DFT results

In the lab, Ba2YTaO6 (Fm-3m) shows a band gap of 4.6 eV (powder, diffuse reflectance). Calculations on double perovskite barium yttrium tantalate (Fm-3m) with r2SCAN meta-GGA yield a calculated E_gap of 3.92 eV.

Calculations on tetragonal CsKSn2I6 (P4/mmm) with DFT (PBEsol) (remark: doubtful: the gap is so narrow that the bands may be crossed or inverted) yield a calculated E_gap of 0.13 eV.

With HSE06@PBE, we obtain for rhombohedral Zn2SnGeO6 (R3) a calculated E_gap of 3.86 eV.

With DFT (PBE), we obtain for monoclinic MgCd2ZnTe4 (Cm) (uniaxial strain ∥ [001]: +1%, transverse dimensions constant) a calculated E_gap of 0.96 eV.

Measurements on KF (Fm-3m) find a band gap of 10.8 eV. Calculations on rocksalt potassium fluoride with optB86b-vdW yield a calculated E_gap of 6.23 eV.

In the lab, unstrained TiO2 (anatase, I41/amd) shows a band gap of 3.2 eV (bulk). With HSE06 hybrid DFT, we obtain for anatase TiO2 (I41/amd) (+2% biaxial strain in the (001) plane) a calculated E_gap of 3.46 eV.

Calculations on rhombohedral Sc2InGaO6 (R3) ((11-20) in-plane biaxial strain of +1%) with HSE06+D3(BJ)-ATM yield a calculated E_gap of 5.36 eV.

When MgSiN2 (Pna21) is measured, the band gap is 5.6 eV (X-ray emission and absorption). With PBEsol+D3(BJ), we obtain for orthorhombic magnesium silicon nitride (Pna21) a calculated E_gap of 3.89 eV.

When SiC (P63mc) is measured, the band gap is 2.86 eV (α (mainly 6H), 298 K). With WC, we obtain for 6H-carborundum (starting from P63mc structure 2) a calculated E_gap of 1.95 eV.

In experiments on Ta5Si3 (I4/mcm), the band gap is 0 eV (metallic, no gap). Calculations on tetragonal pentatantalum trisilicide with WC yield a calculated E_gap of 0.00 eV.

Calculations on trigonal Ni2CuInBi (P3m1) (in the Ni2AuInBi lattice) with DFT (PBE) yield a calculated E_gap of 0.00 eV.

Calculations on trigonal HfZrS3Se (P3m1) (under biaxial strain of +3.6% in the (0001) plane, other dimensions fixed) with GW (G0W0@PBE) yield a calculated E_gap of 1.56 eV.

Calculations on orthorhombic Nb2V2CN3 (Imm2) (uniaxial strain ∥ [001]: +3%, transverse dimensions constant) with r2SCAN meta-GGA yield a calculated E_gap of 0.00 eV.

With DFT-LDA, we obtain for tetragonal ScInN2 (P4/mmm) (under uniaxial strain of +3.6% in the [110] direction) a calculated E_gap of 0.43 eV.

With HSE06@PBE, we obtain for trigonal Mg3SSeTe (P3m1) (under uniaxial strain of -0.5% in the [11-20] direction) a calculated E_gap of 2.14 eV.

Calculations on ZrOTe (I-4m2) with DFT (PBEsol) yield a calculated E_gap of 0.00 eV.

When ZnGeN2 (orthorhombic, Pna21) is measured, the band gap is 3.3 eV. With HSE06 hybrid DFT, we obtain for rhombohedral zinc germanium dinitride (R3m) a calculated E_gap of 0.43 eV.

With DFT (PBEsol), we obtain for monoclinic Ga4PAsSb2 (Cm) ((001) in-plane biaxial strain of +0.8%) (remark: doubtful: the gap is so narrow that the bands may be crossed or inverted) a calculated E_gap of 0.12 eV.

Calculations on trigonal HfSSe (P3m1) with GW (G0W0@PBE) yield a calculated E_gap of 1.26 eV.

When unstrained BaSnO3 (perovskite, Pm-3m) is measured, the band gap is 3.1 eV. With GW (G0W0@LDA), we obtain for cubic BaSnO3 (Pm-3m) (+1.5% uniaxial strain along [110]) a calculated E_gap of 2.27 eV.

In experiments on Al0.5Ga1.5O3 (alloy, monoclinic beta, C2/m), the band gap is 5.15 eV (film, XPS energy loss onset). With DFT (PBE), we obtain for monoclinic Ga3AlO6 (Cm) (under uniaxial strain of +1.5% in the [001] direction) a calculated E_gap of 2.42 eV.

When unstrained Nb2O5 (phase not stated) is measured, the band gap is 3.49 eV. Calculations on Nb2O5 (P21/m) (+2.4% uniaxial strain along [100], other dimensions held) with PBE+D3(BJ) yield a calculated E_gap of 2.68 eV.

With HSE06@PBE, we obtain for orthorhombic Cd3Se2Te (Cmc21) (uniaxial strain ∥ [100]: -3.6%, transverse dimensions constant) a calculated E_gap of 1.44 eV.

With HSE06@PBE, we obtain for MoSTe (R3m) (at 1 GPa) a calculated E_gap of 0.66 eV.

With GW (G0W0@PBE), we obtain for Ga2AlAs3 (P3m1) (+2% uniaxial strain along [11-20], other dimensions held) a calculated E_gap of 0.94 eV.

Calculations on orthorhombic Pb2ZnO3 (Immm) with DFT (PBEsol) yield a calculated E_gap of 0.48 eV.

With HSE03, we obtain for orthorhombic SnPbSSe (Pmc21) a calculated E_gap of 0.92 eV.

Calculations on Td-tantalum iridium tetratelluride ((001) in-plane biaxial strain of -2%) with r2SCAN+D3(BJ) yield a calculated E_gap of 0.00 eV.

With HSE06@PBE, we obtain for rhombohedral Li2TaNbO6 (R3) ((0001) in-plane biaxial strain of +1%) a calculated E_gap of 5.43 eV.

With GW (G0W0@PBE), we obtain for hexagonal Ge2Bi2Te5 a calculated E_gap of 0.86 eV.

With HSE03, we obtain for tetragonal TiSnS4 (I-4) (under uniaxial strain of -1.5% in the [001] direction) a calculated E_gap of 1.66 eV.

Measurements on unstrained Sr2MgMoO6 (I4/m) find a band gap of 2.7 eV (powder, diffuse reflectance). With HSEsol, we obtain for double perovskite strontium magnesium molybdenum oxide (I4/m) (uniaxial strain ∥ [100]: +2.4%, transverse dimensions constant) a calculated E_gap of 3.49 eV.